{"compound": "Li2AgSb", "space_group": "F-43m", "method": "r2SCAN", "m*_max (electrons and holes, all directions) [m_e]": 0.21}
{"compound": "Y2Os3Be", "space_group": "R-3m", "system": "wavelength: 450, thickness: 10", "method": "PBEsol, for the best-conducting or the mean polarisation", "energy of the lowest-lying plasmon mode for the most conducting or the mean polarization [eV]": 16.74}
{"compound": "CdAlCl4", "space_group": "C2/m", "method": "r2SCAN+rVV10", "remark": "without LO-TO splitting", "highest phonon wavenumber at q = 0 (without LO–TO splitting) [cm^-1]": 535}
{"compound": "thallium antimony sulfide (TlSbS2)", "space_group": "C2/c", "method": "a calculation of effective masses (r2SCAN on HSE06's structure, without spin-orbit coupling)", "m_h* along the lightest direction [m_e]": 0.59, "effective hole mass m_h* along the direction of largest mass [m_e]": 1.59, "energy separation to the next band at the valence band maximum [eV]": 0.00, "minimum energy separation to the next conduction band for states near the CBM [eV]": 0.02, "minimum splitting between the top two valence bands near the VBM [eV]": 0.00, "average effective mass of the heavier carrier (r2SCAN) [m_e]": 0.82}
{"compound": "PtAg4AlO2", "space_group": "P-3m1", "method": "linear response in PBEsol", "electron-phonon coupling parameter λ_el-ph": 0.16}
{"compound": "Zn2BeSe3", "space_group": "Imm2", "method": "r2SCAN", "conduction-band effective mass [m_e]": 0.18}
{"compound": "CsSb2ClF6", "space_group": "Imm2", "method": "r2SCAN+rVV10", "calculated band gap [eV]": 4.28}
{"compound": "TlInSn2S4", "space_group": "C2/m", "method": "r2SCAN, of the electrons alone, at long wavelengths", "n_max − n_min": 0.098, "optical index n": 3.196}
{"compound": "Ca2Cu2Ga", "space_group": "Immm", "method": "PBEsol", "magnetic moment [Bohr magnetons per atom]": 0.00}
{"compound": "Zr6ReTe2", "space_group": "P-62m", "method": "r2SCAN", "calculated density [g/cm^3]": 8.34, "energy above the convex hull of competing phases [meV atom⁻¹]": 20, "cohesion energy [eV per atom]": 5.69, "N(E_F) [per eV per atom]": 0.92}
{"compound": "La3(B3O6)(BH4)2(BO3)(OH)", "space_group": "Pm", "method": "HSE06", "clamped-ion dielectric permittivity ε(∞)": 2.61, "frequency of the lowest Γ-point optical mode [cm^-1]": -118, "frequency of the highest optical mode at the Γ point (LO–TO splitting included) [cm^-1]": 3817}
{"compound": "HfMoGe", "space_group": "P-62m", "method": "r2SCAN", "calculated density [g/cm^3]": 11.22, "energy above the convex hull of competing phases [meV atom⁻¹]": 86, "cohesion energy [eV per atom]": 5.80, "N(E_F) [per eV per atom]": 0.70}
{"compound": "SbSiTe3", "space_group": "R-3", "method": "r2SCAN+rVV10", "calculated density [g/cm^3]": 5.46, "energy above the convex hull of competing phases [meV atom⁻¹]": -37, "cohesion energy [eV per atom]": 3.16}
{"compound": "Ba2HgO3", "space_group": "P-6m2", "method": "HSE06", "calculated direct band gap [eV]": 3.45}
{"compound": "ZrGa2", "space_group": "Fd-3m", "method": "PBE", "magnetic moment [Bohr magnetons per atom]": 0.00}
{"compound": "La3TlH", "space_group": "Pm-3m", "method": "r2SCAN", "atomic volume [Å^3/atom]": 27.1}
{"compound": "TlSr2SbO6", "space_group": "R-3", "method": "DD-r2SCANH with spin-orbit coupling", "calculated band gap [eV]": 3.09}
{"compound": "LiHg3", "space_group": "P63/mmc", "method": "r2SCAN", "magnetic moment [Bohr magnetons per atom]": 0.00}
{"compound": "AgBi3O4Cl2", "space_group": "Amm2", "method": "HSE06", "calculated direct band gap [eV]": 3.11, "calculated band-gap energy (incl. SOC) [eV]": 2.89}
{"compound": "AgCrGeS4", "space_group": "P2/m", "method": "r2SCAN", "conduction-band effective mass [m_e]": 0.99}
{"compound": "KOCN", "space_group": "Ima2", "system": "gap: G0W0", "method": "the Bethe-Salpeter equation (on r2SCAN's bands)", "BSE-calculated electron–hole binding energy of the lowest-lying spin-singlet exciton [eV]": 2.212, "splitting between the lowest singlet and the lowest bright exciton [meV]": 747, "energy difference ΔE between the first non-dark singlet state and the lowest singlet state [meV]": 565, "ΔE_ST [meV]": 1001.2}
{"compound": "Mg2Ni3Sn2", "space_group": "R3m", "method": "r2SCAN", "magnetic moment [Bohr magnetons per atom]": 0.00}
{"compound": "CsHgCl3", "space_group": "P3221", "method": "r2SCAN+rVV10", "electron density-of-states effective mass [m_e]": 0.46, "effective electron mass m_n* in the direction of lowest mass [m_e]": 0.42, "effective electron mass m_n* in the direction of largest mass [m_e]": 0.49, "energy separation to the next conduction band at the CBM [eV]": 2.56, "hole DOS mass [m_e]": 1.96, "m_h* along the lightest direction [m_e]": 0.87}
{"compound": "CsPbSb", "space_group": "Imm2", "system": "temperature: 600, doping: 20", "method": "a relaxation time of 10 fs in r2SCAN with spin-orbit coupling", "maximum n-type power factor at 600 K (τ = 10 fs) [μW/(cm K²)]": 58.2, "maximum p-type power factor at 600 K (τ = 10 fs) [μW/(cm K²)]": 48.3}
{"compound": "LuBr3", "space_group": "P63/mmc", "method": "HSE06", "calculated direct band gap [eV]": 3.86}
{"compound": "NaLaNb4O12", "space_group": "Pmm2", "method": "r2SCAN", "E_form [eV per atom]": -3.02}
{"compound": "Mg2PbXe", "space_group": "R-3m", "method": "r2SCAN", "magnetic moment [Bohr magnetons per atom]": 0.00}
{"compound": "Y5In2As", "space_group": "Cmcm", "method": "r2SCAN", "E_form [eV per atom]": -0.79}
{"compound": "Cs2HgO", "space_group": "R3m", "method": "r2SCAN with spin-orbit coupling", "single-axis share of the spin texture at the conduction band minimum in r²SCAN [%]": 94, "r2SCAN spin splitting at the conduction band minimum [meV]": 101, "VBM spin splitting (r2SCAN) [meV]": 47, "r2SCAN k-linear spin-splitting coefficient at the CBM [eV Å]": 0.71, "valence-band-edge valley splitting calculated with r²SCAN [meV]": 47}
{"compound": "magnesium arsenide (Mg3As2)", "space_group": "Pbcn", "method": "r2SCAN", "atomic volume [Å^3/atom]": 22.2, "experiment": "Mg3As2 (Pn-3m): volume 22.70 Å³/atom (diffraction)"}
{"compound": "Ru3OsB8", "space_group": "Pmm2", "method": "r2SCAN", "atomic volume [Å^3/atom]": 9.0}
{"compound": "LiYCu2P2", "space_group": "P-3m1", "method": "r2SCAN", "r2SCAN plasma frequency [eV]": 1.82, "line resistivity at 8 nm linewidth and 300 K (square cross-section, r2SCAN) [μΩ·cm]": 157.1, "electrical resistivity due to phonon scattering at 77 K, calculated with Ziman's formula and the r2SCAN functional [μΩ·cm]": 6.07, "temperature coefficient of resistivity (TCR) due to electron-phonon scattering at 300 K, calculated with r2SCAN [% per K]": 0.37, "τ_Drude (300 K, r2SCAN) [fs]": 38.5, "maximum-to-minimum directional resistivity ratio from the r²SCAN functional": 1.06}